Calculations on Al2GaInP4 (P-42m) with HSE06@PBE yield a calculated band gap of 2.21 eV. Calculations on HfSnSiO6 (P2) (+3% uniaxial strain along [010], other dimensions held) with HSE06@PBE yield a calculated band gap of 5.23 eV. With SCAN, we obtain for Sn3ZrO8 (Fmm2) (at 3 GPa) a calculated band gap of 3.45 eV. Calculations on GaIn2BiO6 (R3) with HSEsol yield a calculated band gap of 2.81 eV. With rev-vdW-DF2, we obtain for Ca2Si2S3Te3 (C2/m) a calculated band gap of 0.00 eV. Calculations on ZrHf2SiO8 (Cmmm) with r²SCAN+rVV10 yield a calculated band gap of 3.14 eV. Calculations on a freestanding sheet of PtSSe with r2SCAN yield a calculated band gap of 1.70 eV. Calculations on GeSi7 (P3m1) with HSEsol yield a calculated band gap of 0.85 eV. Calculations on BSb (P6_3/mmc) with HSE03 yield a calculated band gap of 0.00 eV. Calculations on Sn3ZrS3Se5 (Pm) with HSE06 (remark: doubtful: the step to a band edge, which was taken from another method's bands, may not hold here) yield a calculated band gap of 0.23 eV. Calculations on AlN (+0.75% biaxial strain in the (0001) plane) with HSE06@PBE yield a calculated band gap of 5.44 eV. As measured, unstrained AlN (wurtzite, P63mc) has a band gap of 5.9 eV (300 K). Calculations on CuLaGe (P6_3/mmc) (on the lattice of LaCuSn) with WC yield a calculated band gap of 0.00 eV. With LDA, we obtain for PbZrO3 (P4mm) a calculated band gap of 2.08 eV. With revPBE+D3(BJ), we obtain for InAl3P4 (Amm2) (+2.25% uniaxial strain along [100]) a calculated band gap of 1.63 eV. Calculations on anti-Ruddlesden-Popper Ca4Sb2O (I4/mmm) (-2% biaxial strain in the (001) plane) with PBE0@PBE yield a calculated band gap of 2.31 eV. Calculations on wurtzite GaSb (P6_3mc) with HSE06 yield a calculated band gap of 0.25 eV. Experimentally, GaSb (P63mc) has a band gap of 0.84 eV (nanostructure, monochromated valence EELS onset). With B3LYP, we obtain for Al3PAs2 (Imm2) a calculated band gap of 2.78 eV. With optB88-vdW, we obtain for HfCo6Ge3Si3 (P-6m2) (+1.5% uniaxial strain along [11-20]) a calculated band gap of 0.00 eV. Calculations on Mg2AsBr (R3m) (at 4 GPa) with GW (G₀W₀@PBEsol) yield a calculated band gap of 0.88 eV. Calculations on trigonal BaSi2 (P-3m1) with rSCAN yield a calculated band gap of 0.00 eV. Measurements on BaSi2 (phase not stated) find a band gap of 1.3 eV (indirect, approximate). With PBE, we obtain for BaVO2S (Pmm2) (+2.25% uniaxial strain along [010]) a calculated band gap of 0.00 eV. Calculations on SnSi5C6 (P3m1) (-1.2% biaxial strain in the (10-10) plane) with HSE03 yield a calculated band gap of 1.19 eV. Calculations on AlGaInSb3 (P3m1) with r2SCAN yield a calculated band gap of 0.25 eV. With HSE06@PBE, we obtain for ZrSiO4 (F-43m) a calculated band gap of 6.46 eV. When ZrSiO4 (I41/amd) is measured, the band gap is 7.1 eV (estimate from synchrotron-excited luminescence spectra).